compound & symmetry & system & measured & functional & remark & result \\
\hline
silicon ditelluride & Ibam & - & - & SCAN & - & calculated lowest direct bandgap 0.532 eV \\
MgZn2F6 & P-31m & - & - & DFT-HSE06 & - & calculated lowest direct bandgap 7.366 eV \\
CdTiSeO6 & P312 & - & - & DFT-HSE06 & - & calculated lowest direct bandgap 3.825 eV \\
Ba2AlTaO6 & Fm-3m & at 5 GPa & - & evGW0@PBEsol & - & calculated lowest direct bandgap 5.594 eV \\
In7N2P4As & R3m & uniaxially strained by -1.5% along [11-20] & - & DFT-HSE06 & - & calculated lowest direct bandgap 0.264 eV; elastic strain energy 1.091 meV atom⁻¹; uniaxial stress (tension positive) -1.374 GPa \\
SnSi5C6 & P3m1 & - & - & mTASK & - & calculated lowest direct bandgap 3.231 eV \\
AgLiCu2Br4 & I222 & on the lattice of KLiCu2Br4 & - & HSEsol & - & calculated lowest direct bandgap 3.212 eV \\
barium yttrium oxide & Fd-3m & biaxially strained by +1.5% in the (110) plane & - & DFT-HSE06 & - & calculated lowest direct bandgap 5.178 eV \\
ordered Ga0.25Al0.75P0.75As0.25 & Pmm2 & - & - & DFT-HSE06 & - & calculated lowest direct bandgap 2.235 eV \\
ordered Ge0.25Si0.75 & C2/m & keeping the SnSi3 lattice & - & HISS & - & calculated lowest direct bandgap 1.597 eV \\
ordered InAs0.5P0.25Sb0.25 & I-4 & biaxially strained by -1% in the (001) plane & - & sX-LDA & - & calculated lowest direct bandgap 0.287 eV; elastic strain energy 1.498 meV atom⁻¹; mean in-plane stress (negative in compression) -0.842 GPa \\
Pb3CdSSe3 & Cm & - & - & DFT-PBEsol & - & calculated lowest direct bandgap 0.748 eV \\
tin(IV) selenide & I-42d & uniaxially strained by -4.5% along [110] & unstrained SnSe2 (CdI2 type, P-3m1): smallest direct gap 1.97 eV (single crystal, 77 K, allowed direct transitions, optical absorption edge) & DFT-HSE06 & - & calculated lowest direct bandgap 2.236 eV; elastic strain energy 2.237 meV atom⁻¹; uniaxial stress (tension positive) -0.487 GPa \\
ordered Rb0.5Li0.5Cl & P4/nmm & uniaxially strained by +2.4% along [001] & - & DFT-HSE06 & - & calculated lowest direct bandgap 6.342 eV \\
Cu3N & Pm-3m & +2.4% biaxial strain in the (110) plane, other dimensions held & Cu3N (Pm-3m): smallest direct gap 2.21 eV (film, deposited in pure N2 at 3.5 Pa, Tauc plot) & HISS & - & calculated lowest direct bandgap 2.158 eV; elastic strain energy 12.60 meV atom⁻¹; mean in-plane stress (negative in compression) 5.745 GPa \\
AlGa5P4Sb2 & Pmm2 & biaxially strained by -1.5% in the (001) plane & - & MS1 & - & calculated lowest direct bandgap 0.680 eV \\
KAsF4 & C2 & - & - & HISS & - & calculated lowest direct bandgap 7.187 eV \\
SrPbZnO2ICl & Cm & - & - & DFT-HSE06 & - & calculated lowest direct bandgap 4.010 eV \\
InS & R-3m & -3% biaxial strain in the (0001) plane & unstrained InS (β, orthorhombic): smallest direct gap 2.58 eV & r²SCAN+D3(BJ) & - & calculated lowest direct bandgap 1.766 eV \\
disodium tungstate & I-42m & - & - & r²SCAN0+SOC & - & calculated lowest direct bandgap 7.576 eV \\
cadmium(II) sulfide & R3m & - & CdS (P63mc): band gap 2.5 eV & DD-RSH-CAM & - & calculated lowest direct bandgap 2.656 eV \\
cadmium beryllium zinc sulfide CdBeZn2S4 & P3m1 & shear strain of +6.75% between the [1-100] and [0001] directions & - & rMGGAC & doubtful: the differences between the cells may be largely numerical noise or rounding & calculated lowest direct bandgap 2.860 eV \\
AuSbSe2 & R-3m & - & - & DFT-r2SCAN & - & calculated lowest direct bandgap 1.534 eV \\
ordered Cs0.5Rb0.5InI3 & Cm & - & - & AM05 & - & calculated lowest direct bandgap 2.268 eV \\